At the r2SCAN level, MgO2Zn (R-3m) (+0.8% uniaxial strain along [0001]) shows a mean transverse strain ε_trans of -0.182 %.

At the r2SCAN level, antiperovskite Ca3OSn (-4.5% uniaxial strain along [111], other dimensions held) shows an E(ε) − E(0) of 20.62 meV atom⁻¹ and a longitudinal stress in uniaxial tension (+) or compression (−) of -6.787 GPa.

According to PBEsol, CuHfInPd (F-43m) has a bulk modulus K of 152 GPa.

According to HSE06, Au3Pt (I4/mmm) has a calculated band gap of 0.00 eV.

According to PBEsol, MgAg5 (F-43m) has a calculated band gap of 0.00 eV.

According to HSE06, CuSn5 (Cmmm) (on the lattice of AgSn5) (remark: doubtful: it relaxed to a cell whose proportions differ from the given one's by over 8%) has a density of electronic states g(E) within roughly 0.2 eV on either side of the Fermi level of 0.446 states/eV per atom.

In experiments on GaSe (P63/mmc), the volume is 24.13 Å³/atom (diffraction). According to HSE06+D3, gamma-GaSe has a V/N of 25.1 A^3/atom.

According to HSE06, BiLu2Te (R-3m) has a ΔEf of -1.13 eV/atom.

According to HISS, Ba2ScAuO6 (Fm-3m) (on the lattice of Ba2YAuO6) has a calculated band gap of 3.37 eV.

At the GAM level, MgPtO3 (Cmcm) (remark: without LO-TO splitting) shows an ω_max(Γ) of 624 cm⁻¹.

At the PET-OMat-S (machine-learned potential) level, BaIr2Ni (R3m) shows a minimum optical phonon frequency ω_min at the Γ point (imaginary modes negative) of 48.99 cm⁻¹.

According to r2SCAN, Ba3NiO4 (R-3c) (-2.4% uniaxial strain along [11-20]) has a minimum optical phonon frequency ω_min at the Γ point (imaginary modes negative) of -317.0 cm⁻¹.

According to vdW-DF2, Al3GaN2P2 (P3m1) has a polycrystalline shear modulus in the Voigt-Reuss-Hill approximation of 58.24 GPa, a Young's modulus E in the Hill approximation of 145.3 GPa, a C11 of 167.9 GPa, a C12 of 57.37 GPa, a C13 of 48.23 GPa and a C33 of 223.3 GPa.

At the PET-OMat-S (machine-learned potential) level, CuRh (P4mm) shows a bulk modulus K of 182 GPa.

At the HSE06 level, D019 Fe3Sn (P63/mmc) (+1.8% shear strain between [11-20] and [0001]) shows a calculated band gap of 0.00 eV.

According to r2SCAN, C2Ga2TaV3 (P3m1) has a basal-plane ρe-ph at 300 K of 20.89 micro-ohm cm, a c-axis resistivity due to electron-phonon scattering at 300 K of 62.71 micro-ohm cm, a λe-ph of 0.382 and a 300 K electron mean free path of 5.071 nm.

At the PBEsol level, AlAs5Ga2Tl2 (R3m) (on the lattice of Tl2Ga2AlSb5) shows a calculated band gap of 0.00 eV.

According to TPSS, Mo2Nb (Cmcm) (at 2 GPa) has a density of electronic states g(E) within roughly 0.2 eV on either side of the Fermi level of 0.511 states/eV per atom.

At the PBEsol level, AlGe3Ni4 (Im-3m) shows a bulk modulus K of 159 GPa.

According to HSE12, HgMg3STe3 (P3m1) has a me* of 0.15 m0.

Experimentally, AlLiO2 (P41212) has a formation enthalpy of -1188 kJ/mol, or -3.079 eV/atom (298.15 K, isoperibol solution calorimetry). At the r2SCAN level, orthorhombic β-AlLiO2 shows a ΔEf of -2.96 eV/atom.

At the r2SCAN level, MgScIrCu (F-43m) shows a calculated band gap of 0.00 eV.

Experimentally, unstrained AuV3 (Pm-3m) has a volume of 15.57 Å³/atom (diffraction). According to mBEEF, A15 AuV3 (Pm-3n) (+1.6% biaxial strain in the (110) plane) has a V/N of 14.2 A^3/atom.

According to PBEsol, FLiO3Se (C2/m) has a me* of 0.78 m0.